Computed values

DFT (r2SCAN) predicts that ordered PbS0.5Se0.5 [C2/m, no. 12] ((001) in-plane biaxial strain of +2%) has an a-axis length of 14.54 Å, a unit-cell parameter b of 4.383 Å, a c-axis lattice parameter of 7.312 Å, a crystallographic density D_x of 7.587 g/cc, a mean nearest-neighbor separation of 3.031 Å and a distance from sulfur to the closest atom in its first coordination shell of 3.010 Å. DFT (PBE) predicts that Al4C2Ge [R3m] (at 6 GPa) (remark: doubtful: the k-mesh, or the interpolation on it, may be too coarse) has an a-axis length of 3.177 Å, a c-axis lattice parameter of 33.20 Å, a distance from aluminum to the closest atom in its first coordination shell of 1.864 Å and a largest Al–ligand distance in the first coordination shell of 2.341 Å. DFT (PBEsol) gives BaAlBO3F2 [P-62c, no. 190] an a-axis length of 4.873 Å, a c-axis lattice parameter of 9.275 Å, a crystallographic density D_x of 4.546 g/cc and a mean nearest-neighbor separation of 1.732 Å. As measured, it has a = 4.888, c = 9.403 Å (single crystal, 296 K, single-crystal X-ray diffraction). DFT (PBEsol) gives YAlO3 [R-3c] (+1% biaxial strain in the (0001) plane) an a-axis length of 5.309 Å, a c-axis lattice parameter of 12.53 Å, a crystallographic density D_x of 5.337 g/cc, a mean nearest-neighbor separation of 1.968 Å, a distance from aluminum to the closest atom in its first coordination shell of 1.900 Å and a largest Al–ligand distance in the first coordination shell of 1.900 Å. As measured, unstrained YAlO3 (perovskite, Pnma) has a density of 5.37 g/cm³ (single crystal).